Simulation summary

| crystal | space group | case | functional | remark | result | observed |
|---|---|---|---|---|---|---|
| NbVMoSi6 | P2 | - | PET-MAD-S 1.6 (machine-learned potential) | - | B0 177 GPa | - |
| cubic Sr2ZrSnO6 | Fm-3m, No. 225 | at the lattice parameters of Ba2ZrSnO6 | MACE-MPA-0 (machine-learned potential) | - | polycrystalline P-wave velocity 6.398 km s⁻¹; transverse elastic wave velocity in the polycrystal 3.758 km s⁻¹; ΘD (elastic) 502.9 K | - |
| monoclinic MgSc2GeO6 | P21/c, No. 14 | under 15 GPa pressure | PBEsol | - | εs 17.5 | - |
| PtAuCu2Zn4 | Pmmm | on the lattice of CoAuCu2Zn4 | PBEsol | - | average nearest-neighbor distance 2.560 Å; avg. NN distance at the Pt site (12 neighbors) 2.654 Å | - |
| trigonal Ag2SnF6 | P-31m, No. 162 | - | SevenNet-0 (machine-learned potential) | - | E_form -1.84 eV per atom | - |
| monoclinic FeCo2Te4 | C2/m, No. 12 | under 5 GPa pressure | PBE | - | magnetization M 0.14 μB/atom | - |
| orthorhombic MnFeCo3Ni3 | Pmmm, No. 47 | - | PBE | doubtful | E_form -0.02 eV per atom | - |
| monoclinic TaPO5 | C2/c, No. 15 | biaxially strained by -3.6% in the (100) plane, cell otherwise fixed | HSE06@PBE | - | theoretical minimum direct band gap 5.716 eV | - |
| cubic TlSnF3 | Pm-3m, No. 221 | under 3 GPa pressure | PBEsol | - | a 4.544 Å; crystal density 6.728 g/cm³; average nearest-neighbor distance 2.460 Å; min. Sn–1NN distance 2.272 Å; maximum first-shell bond length around tin 2.272 Å; relative volume variation -5.739 % | - |
| Ru3HgC | Pm-3m | - | PBE | - | magnetization M 0.15 μB/atom | - |
| CdCl2-type NiCl2 | R-3m | - | LDA (VWN)+U | - | maximum spin magnetic moment on a single atom 1.683 μ_B | ordered moment = 2.11 μB (for Ni) |
| tetragonal AgCuGa | I4mm, No. 107 | - | PBEsol | - | crystal density 9.283 g/cm³; average nearest-neighbor distance 2.598 Å; a 3.151 Å; lattice parameter c 8.691 Å; avg. NN distance at the Ga site (14 neighbors) 2.828 Å | - |
| hexagonal Zr7Nb2 | P-6m2, No. 187 | - | r²SCAN | - | density of states within about 0.2 eV of the Fermi energy 1.110 states/eV per atom | - |
| TaNbO5 | Cmcm | - | MACE-MPA-0 (machine-learned potential) | - | average volume per atom 19.3 Å³/atom | - |
| tetragonal TiO2 (titania) | P42/nmc, No. 137 | at the lattice parameters of HfO2 | PW91 | - | theoretical bandgap energy 1.79 eV | unstrained TiO2 (anatase, I41/amd): band gap = 3.2 eV (bulk) |
| CsCl-type lithium auride | Pm-3m, No. 221 | biaxial ε∥ = +2%, (111) plane | r²SCAN | doubtful | average volume per atom 15.0 Å³/atom | - |
| tetragonal LuNi2B2C (lutetium nickel borocarbide) | I4/mmm, No. 139 | - | PW91 | - | E_form -0.53 eV per atom | - |
| monoclinic ZrTi3N4 | C2/m, No. 12 | biaxial ε∥ = +3%, (010) plane | GFN1-xTB (tight binding) | - | energy relative to the unstrained structure 22.68 meV atom⁻¹; average in-plane stress (tensile positive) 12.15 GPa | - |
| tetragonal Sr2HfRuO6 | P4/mmm, No. 123 | - | PBEsol | doubtful | magnetization M 0.04 μB/atom | - |
| MgCl2 (magnesium dichloride) | - | 2D sheet | PBEsol | - | average in-plane Young's modulus Y2D 38.18 N/m | - |
| tetragonal Ca4PBiO | I4mm, No. 107 | at the lattice parameters of Ca4AsBiO | r²SCAN | without LO-TO splitting | ω_max(Γ) 362 1/cm | - |
| tetragonal CoSbO4 | I-4m2, No. 119 | biaxial ε∥ = -0.8%, (100) plane | PBE | doubtful | maximum spin magnetic moment on a single atom 0.929 μ_B | - |
| trigonal Fe3Co2Ni | P-3m1, No. 164 | biaxial ε∥ = +1.5%, (0001) plane | PBEsol | - | theoretical bandgap energy 0.00 eV | - |
| monoclinic Li2P3 | C2/m, No. 12 | - | PBE | - | theoretical bandgap energy 0.87 eV | - |